{"compound": "MoO7TeZn2", "space_group": "P21", "method": "PBE+D3", "remark": "D3 may have made this false", "E_f [eV per atom]": -1.55}
{"compound": "orthorhombic PdSe2", "method": "r2SCANh", "calculated band gap E_g [eV]": 1.04, "measured": "band gap = 0.5 eV (layered pentagonal, optical transmission and reflection)"}
{"compound": "CsTe3TmZn", "space_group": "Cmcm", "method": "vdW-DF3-opt2", "cell length a [Å]": 4.351, "b [Å]": 16.617, "unit-cell parameter c [Å]": 11.485, "measured": "a = 4.347, b = 16.712, c = 11.516 Å (153 K, diffraction, on the paper's own axes)"}
{"compound": "sulvanite Cu3NbSe4", "method": "vdW-DF-cx", "cell volume per atom [Å³/atom]": 22.0}
{"compound": "filled skutterudite Fe4LaSb12", "method": "revPBE", "magnetization M [μB/atom]": 0.06}
{"compound": "tetragonal Mn2Sb", "space_group": "P4/nmm", "method": "revTPSS", "magnetization M [μB/atom]": 0.49, "measured": "saturation moment per atom = 0.624 μB (Cu2Sb (C38) type, extrapolated to 0 K, magnetization)"}
{"compound": "rhombohedral Bi2Te3", "method": "HSEsol", "electronic dielectric constant": 25.2, "measured": "electronic permittivity = 85 (in the basal plane)"}
{"compound": "LaCu2", "space_group": "P6/mmm", "method": "BLYP", "E_f [eV per atom]": -0.36}
{"compound": "cubic BaO3Sn", "method": "r2SCANh", "electronic dielectric constant": 4.10, "measured": "electronic permittivity = 4.3 (cubic perovskite, single crystal, 300 K, spectroscopic ellipsometry)"}
{"compound": "B6O", "space_group": "R-3m", "method": "r2SCAN+rVV10", "elastic stiffness coefficient c33 [GPa]": 485, "elastic stiffness coefficient c44 [GPa]": 187, "elastic stiffness coefficient c66 [GPa]": 244}
{"compound": "chalcopyrite As2CdSn", "method": "r2SCAN+rVV10", "cohesive energy (E_c) [eV per atom]": 2.91}
{"compound": "CoPS3", "space_group": "C2/m", "method": "rev-vdW-DF2", "magnetization M [μB/atom]": 0.00}
{"compound": "alpha-Dy2S3", "method": "B3LYP", "cell length a [Å]": 7.561, "b [Å]": 3.902, "unit-cell parameter c [Å]": 15.247, "measured": "a = 10.609, b = 3.864, c = 10.429 Å (diffraction, on the paper's own axes)"}
{"compound": "zircon-type LuVO4", "space_group": "I41/amd", "method": "PBE0", "E_f [eV per atom]": -3.12}
{"compound": "BiMn2O5", "space_group": "Pbam", "method": "r2SCAN meta-GGA", "shear modulus (isotropic average) [GPa]": 74.8, "orientation-averaged Young's modulus [GPa]": 192, "Poisson's ratio (polycrystalline average)": 0.285, "elastic stiffness coefficient c11 [GPa]": 166, "elastic stiffness coefficient c12 [GPa]": 109, "elastic stiffness coefficient c13 [GPa]": 89.0}
{"compound": "Te3Y", "space_group": "Cmcm", "method": "r2SCAN0", "cell volume per atom [Å³/atom]": 30.3}